DFT results

| compound | symmetry | system | functional | remark | result | experiment |
|---|---|---|---|---|---|---|
| trigonal Sc$_{2}$S | P-3m1, no. 164 | +1.2% strain applied along the [1-100] axis | TM | - | density of states within about 0.2 eV of the Fermi energy 1.015 states/eV per atom; mean Fermi velocity ⟨v$_{F}$⟩ 2.221 10⁵ m/s | - |
| Ca3Mg3N4 | C2 | - | DFT (LDA) | doubtful | mean electronic dielectric constant ε$_{∞}$ 7.205; directionally averaged long-wavelength refractive index 2.684 | - |
| trigonal CdZn$_{2}$Se$_{3}$ | P3m1, no. 156 | - | DFT-HSE06 | - | a-axis lattice constant 4.126 Å; unit-cell edge length c 10.19 Å; mass density 5.309 g cm⁻³; avg. NN distance r$_{NN}$ 2.495 Å; minimum first-shell distance around Se 2.460 Å; longest Se–neighbour distance in the first coordination sphere 2.646 Å | - |
| L10 FePt | P4/mmm | +2% uniaxial strain along [100] | DFT-r2SCAN | - | average volume per atom 14.0 Å^3/atom | unstrained FePt (P4/mmm): volume = 13.70 Å³/atom (diffraction) |
| trigonal Rh$_{3}$NiGa$_{2}$ | P-3m1, no. 164 | shear strain of +1.5% between the [0001] and [11-20] directions | DFT-PBEsol | doubtful: two programs disagree under PBEsol | magnetization M 0.15 μ_B/atom | - |
| TiAl2 | P6222 | on the lattice of TiSi2 | PET-MAD-S 1.6 (machine-learned potential) | - | lowest Γ-point phonon frequency excluding acoustic modes (imaginary reported as negative) -144.2 cm^-1 | - |
| trigonal ordered Hf$_{0.8}$Zr$_{0.2}$S$_{1.8}$Te$_{0.2}$ | P3m1, no. 156 | +1.5% strain applied along the [11-20] axis | HSE06+D3(BJ) | - | average volume per atom 22.1 Å^3/atom | - |
| La2Al2Se | R-3m | - | mBEEF | - | calculated band-gap energy 0.00 eV | - |